{"formula": "tetragonal AlGePr", "sg": "I4_1md", "xc": "r2SCAN", "bulk modulus [GPa]": 81, "experiment": "bulk modulus = 81.4 GPa (synchrotron powder XRD in a diamond anvil cell)"}
{"formula": "Cs2SbH", "sg": "Pnma", "xc": "r2SCAN+rVV10", "hole mass (along c) [m_e]": 1.4, "hole mass (along a) [m_e]": 1.5}